First-principles data

As measured, Ni (Fm-3m) has an ordered moment of 0.62 μB (for Ni, neutron scattering). Within DFT-PBEsol, bcc Ni is found to have a DOS near EF (about ±0.2 eV) of 1.790 states/eV per atom, an average Fermi velocity of 2.481 10⁵ m/s, a spin polarization P close to the Fermi level of -69.19 % and a max. atomic spin moment ms of 0.595 μB. Within MS2, HgLiH2 [P4/mmm] (under 10 GPa) is found to have a DOS near EF (about ±0.2 eV) of 0.127 states/eV per atom. VMnN2Br2 [P-6m2] (biaxial ε∥ = +0.75%, (0001) plane) was studied in DFT (LDA), where its DOS near EF (about ±0.2 eV) equals 0.522 states/eV per atom, its spin polarization P close to the Fermi level equals 21.94 % and its max. atomic spin moment ms equals 4.117 μB. LaFeGe3 [I4mm] was studied in rev-vdW-DF2, where its DOS near EF (about ±0.2 eV) equals 0.495 states/eV per atom. As measured, unstrained Co5La (P6/mmm) has an ordered moment of 1.6 μB (for Co, 293 K, time-of-flight neutron powder diffraction). CaCu5-type Co5La (-0.5% [1-100] uniaxial strain) was studied in DFT-PBEsol, where its DOS near EF (about ±0.2 eV) equals 1.582 states/eV per atom, its spin polarization P close to the Fermi level equals -79.80 %, its max. atomic spin moment ms equals 1.446 μB, its strain energy per atom equals 0.075 meV atom⁻¹ and its uniaxial stress σ (positive in tension) equals -0.427 GPa. V2TaCN2 [Amm2] ((001) in-plane biaxial strain of -2.4%, no out-of-plane cell relaxation) was studied in DFT-r2SCAN, where its DOS near EF (about ±0.2 eV) equals 0.546 states/eV per atom, its strain energy per atom equals 31.74 meV atom⁻¹ and its mean in-plane normal stress in the tension-positive convention equals -23.10 GPa. Within DFT-PBEsol, MoAs [I4_1md] is found to have a DOS near EF (about ±0.2 eV) of 0.711 states/eV per atom and an average Fermi velocity of 3.435 10⁵ m/s. Within DFT-PBEsol, Hf3Ge2 [P4/mbm] (biaxial ε∥ = -1%, (110) plane) is found to have a DOS near EF (about ±0.2 eV) of 0.673 states/eV per atom, a strain energy per atom of 3.184 meV atom⁻¹ and a mean in-plane normal stress in the tension-positive convention of -2.727 GPa. InRh2La2 [P4/mbm] (constrained to the La2Rh2Cd lattice) was studied in RPBE, where its DOS near EF (about ±0.2 eV) equals 0.612 states/eV per atom. TiBiFe2O6 [R3] (-2.25% uniaxial strain along [0001], other dimensions held) was studied in DFT-PBE (remark: not the ground state), where its DOS near EF (about ±0.2 eV) equals 0.525 states/eV per atom, its spin polarization P close to the Fermi level equals -99.97 % and its max. atomic spin moment ms equals 4.026 μB. Cu2CoMnO4 [I-4m2] (+1% biaxial strain in the (001) plane) was studied in DFT-PBEsol (remark: doubtful), where its DOS near EF (about ±0.2 eV) equals 0.455 states/eV per atom and its spin polarization P close to the Fermi level equals 26.78 %. ZrCl3 [P63/mcm] (-2.4% biaxial strain in the (10-10) plane) was studied in PBE+D3(BJ) (remark: doubtful: the average over energy may be far from the value at the Fermi level itself, and can even change the other way), where its DOS near EF (about ±0.2 eV) equals 0.367 states/eV per atom. Within PBEsol+SOC, AlLa3C [Pm-3m] is found to have a DOS near EF (about ±0.2 eV) of 0.782 states/eV per atom. Within DFT-PBEsol, GaInNAs [R3m] (biaxial ε∥ = +2%, (11-20) plane) is found to have a DOS near EF (about ±0.2 eV) of 0.345 states/eV per atom and a mean in-plane normal stress in the tension-positive convention of 2.056 GPa. Within DFT-PBE, γ-Nb4N3 [I4/mmm] is found to have a DOS near EF (about ±0.2 eV) of 0.404 states/eV per atom. Within DFT-PBEsol, NdNi3C [Pm-3m] (at 3 GPa) is found to have a DOS near EF (about ±0.2 eV) of 1.862 states/eV per atom, a spin polarization P close to the Fermi level of 65.09 % and a max. atomic spin moment ms of 2.887 μB. Within DFT-PBEsol, AlNiCo2 [I4/mmm] is found to have a DOS near EF (about ±0.2 eV) of 1.163 states/eV per atom, an average Fermi velocity of 2.291 10⁵ m/s, a spin polarization P close to the Fermi level of -64.28 % and a max. atomic spin moment ms of 1.186 μB. IrO2 [P42/mnm] (-4.5% uniaxial strain along [001]) was studied in DFT (LDA), where its DOS near EF (about ±0.2 eV) equals 0.474 states/eV per atom. Within r²SCAN+rVV10, Ti2YLaO6 [P4/mmm] is found to have a DOS near EF (about ±0.2 eV) of 0.396 states/eV per atom. Within TPSS, CoAuCs2F6 [Fm-3m] (constrained to the Cs2AgCoF6 lattice) is found to have a DOS near EF (about ±0.2 eV) of 0.988 states/eV per atom, a spin polarization P close to the Fermi level of -68.42 % and a max. atomic spin moment ms of 2.562 μB. Within DFT-PBEsol, AlCeGe [I4_1md] (+3% axial strain along [100] at fixed cross-section) is found to have a DOS near EF (about ±0.2 eV) of 2.287 states/eV per atom, a spin polarization P close to the Fermi level of 79.37 %, a max. atomic spin moment ms of 0.721 μB, a strain energy per atom of 6.733 meV atom⁻¹ and a uniaxial stress σ (positive in tension) of 3.247 GPa. Measurements on Co (P63/mmc) find an ordered moment of 1.71 μB (powder, for Co). Within MS2, Co [Cmcm] is found to have a DOS near EF (about ±0.2 eV) of 0.717 states/eV per atom, an average Fermi velocity of 3.893 10⁵ m/s, a spin polarization P close to the Fermi level of -57.60 % and a max. atomic spin moment ms of 1.797 μB. PrBa2SbO6 [Fm-3m] (biaxial ε∥ = +1.6%, (110) plane) was studied in DFT-PBEsol (remark: doubtful: the average over energy may be far from the value at the Fermi level itself, and can even change the other way), where its DOS near EF (about ±0.2 eV) equals 0.576 states/eV per atom. MoNbS3Se [P3m1] (+1% [1-100] uniaxial strain) was studied in DFT-PBE, where its DOS near EF (about ±0.2 eV) equals 0.449 states/eV per atom. Fe3CoB4 [Imm2] (+0.5% uniaxial strain along [100]) was studied in DFT-PBE, where its DOS near EF (about ±0.2 eV) equals 0.561 states/eV per atom, its spin polarization P close to the Fermi level equals -54.90 %, its max. atomic spin moment ms equals 1.627 μB, its strain energy per atom equals 0.173 meV atom⁻¹ and its uniaxial stress σ (positive in tension) equals 1.583 GPa. Within DFT-r2SCAN, LaScGe [I4/mmm] is found to have a DOS near EF (about ±0.2 eV) of 1.185 states/eV per atom. bcc Cs (biaxial ε∥ = +1.5%, (111) plane) was studied in PBE+SOC, where its DOS near EF (about ±0.2 eV) equals 0.907 states/eV per atom, its average Fermi velocity equals 6.936 10⁵ m/s, its strain energy per atom equals 1.430 meV atom⁻¹ and its mean in-plane normal stress in the tension-positive convention equals 0.188 GPa. TiNbO4 [Cmmm] was studied in DFT-PBE, where its DOS near EF (about ±0.2 eV) equals 0.558 states/eV per atom. SbNbCl4I4 [Pmmm] was studied in DFT-PBEsol, where its DOS near EF (about ±0.2 eV) equals 0.295 states/eV per atom. PbSi3C3Sn [P3m1] (biaxial ε∥ = -0.8%, (0001) plane) was studied in DFT-r2SCAN (remark: doubtful: the k-mesh, or the interpolation on it, may be too coarse), where its DOS near EF (about ±0.2 eV) equals 0.171 states/eV per atom. CrSi2-type TaGe2 (+1% [0001] uniaxial strain) was studied in WC, where its DOS near EF (about ±0.2 eV) equals 0.373 states/eV per atom. Within DFT-PBEsol, HfIn2CdO6 [P-6m2] is found to have a DOS near EF (about ±0.2 eV) of 0.107 states/eV per atom.